DFT results

With DFT-LDA, we obtain for cubic Rh (space group Fm$\bar{3}$m) a volume per atom of 13.2 Å³ per atom. Measurements on it find a volume of 13.75 Å³/atom (diffraction). Calculations on triclinic O7 V4 (space group P$\bar{1}$) with optB88-vdW yield a volume per atom of 10.1 Å³ per atom. Experimentally, it has a volume of 10.04 Å³/atom (diffraction). With vdW-DF-cx, we obtain for cubic Mo1 Na2 O4 (space group Fd$\bar{3}$m) a volume per atom of 13.7 Å³ per atom. In the lab, it shows a volume of 13.50 Å³/atom (298 K, diffraction). Calculations on CdI2-type TiCl2 (space group P-3m1) with r2SCAN+U+rVV10 (remark: it relaxed far from the starting structure) yield a volume per atom of 22.9 Å³ per atom.